1. AgP3O8 in C2/m, (110)-oriented surface, slab thickness = 4.1 Å: HISS computed minimum direct energy gap 6.059 eV
2. indium tin bromide (InSnBr3) in R3c: HISS computed minimum direct energy gap 2.292 eV
3. antifluorite potassium polonide, (111)-oriented surface, slab thickness = 9.6 Å: HSE12 computed minimum direct energy gap 2.592 eV
4. gallium oxide in Pbcn, (100)-oriented surface, slab thickness = 3.7 Å: HISS computed minimum direct energy gap 4.576 eV; vs lab value: bulk Ga2O3 (β, monoclinic, C2/m): smallest direct gap 4.76 eV
5. InGeO3 in P-31m, (10-10)-oriented surface, slab thickness = 9.2 Å: DFT-PBEsol computed minimum direct energy gap 1.229 eV
6. ZrS2I2 in C2/m: HSE06+D3 computed minimum direct energy gap 2.260 eV
7. Ca4BiTe2I in I4/mmm, (100)-oriented surface, slab thickness = 9.5 Å: DFT-HSE06 computed minimum direct energy gap 1.824 eV
8. HfP2O6F2 in P-3m1, two-dimensional crystal, thickness of 2 layers: HISS+SOC computed minimum direct energy gap 7.867 eV
9. silver tetraiodomercurate in I-42m, (101)-oriented surface, slab thickness = 5.7 Å: HSE12s computed minimum direct energy gap 3.074 eV; vs lab value: Ag2HgI4 (I-4): band gap 2.45 eV (nanostructure, diffuse reflectance)
10. lanthanum chromium oxide (La2CrO6) in C2/c, (001)-oriented surface, slab thickness = 12.0 Å: HISS+SOC computed minimum direct energy gap 3.783 eV; vs lab value: bulk La2CrO6 (C2/c): band gap 2.39 eV (powder, diffuse reflectance absorption edge)
11. BaTeI in Immm, (010)-oriented surface, slab thickness = 16.2 Å: DFT-HSE06 computed minimum direct energy gap 1.910 eV
12. BiSO3F in P21/m, (010)-oriented surface, slab thickness = 10.6 Å: DFT-r2SCAN computed minimum direct energy gap 3.451 eV
13. AgNCO in P21/m, two-dimensional crystal, 1-layer-thick film: r2SCAN+D3(BJ) computed minimum direct energy gap 3.844 eV
14. layered LiRhO2, (11-20)-oriented surface, slab thickness = 9.1 Å: TASK computed minimum direct energy gap 0.250 eV
15. orthorhombic perovskite lanthanum yttrium oxide, (100)-oriented surface, slab thickness = 9.1 Å: HISS computed minimum direct energy gap 4.937 eV
16. ordered Hf0.6Ti0.4Se2 in C2/m, two-dimensional crystal, 1-layer-thick film: r2SCAN+D3(BJ) computed minimum direct energy gap 0.265 eV